Computed values

PdNb2S3Se3 (space group #8) (uniaxially strained by +1.6% along [010]) was studied in PBE+D3(BJ), where its mean atomic volume equals 20.0 Å³/atom.

ordered NiSi0.25Ge0.75 (space group #6) was studied in PBE, where its mean atomic volume equals 13.5 Å³/atom.

Cd3F2Br2Cl2 (space group #69) (uniaxially strained by +2% along [010]) was studied in PET-OMAD-S+D3(BJ) (machine-learned potential), where its mean atomic volume equals 27.7 Å³/atom.

Within r2SCAN, YRu2Si2 (space group #139) is found to have a mean atomic volume of 16.6 Å³/atom.

YAl2N3 (space group #71) was studied in PET-OMAD-S (machine-learned potential), where its mean atomic volume equals 10.5 Å³/atom.

Within CHGNet 0.3.0 (machine-learned potential), SnPbO3 (space group Amm2) (-1.2% biaxial strain in the (001) plane) is found to have a mean atomic volume of 14.2 Å³/atom. As measured, unstrained SnPbO3 (Fd-3m) has a volume of 15.39 Å³/atom (diffraction).

Mg4Zn3O7 (space group #12) (C2/m configuration, 43% heteroatomic pairs) was studied in rigid-ion Morse (force field), where its mean atomic volume equals 9.3 Å³/atom.

ferroelectric orthorhombic HfO2 (uniaxially strained by +3% along [100]) was studied in CHGNet 0.3.0+D3(BJ) (machine-learned potential), where its mean atomic volume equals 11.3 Å³/atom. Measurements on unstrained HfO2 (P21/c) find a volume of 11.53 Å³/atom (diffraction).

Within PBE+D3(BJ), 2H-NbS2 (space group P63/mmc) (at 2 GPa) is found to have a mean atomic volume of 18.1 Å³/atom.

Dy4Fe7P2 (space group #55) was studied in PBE, where its mean atomic volume equals 16.7 Å³/atom.

Within PBEsol, double perovskite Ba2MgWO6 (space group Fm-3m) is found to have a mean atomic volume of 13.2 Å³/atom. Measurements on it find a volume of 13.32 Å³/atom (diffraction).

RbYTiO4 (space group I4mm) was studied in MACE-MPA-0 (machine-learned potential), where its mean atomic volume equals 16.2 Å³/atom.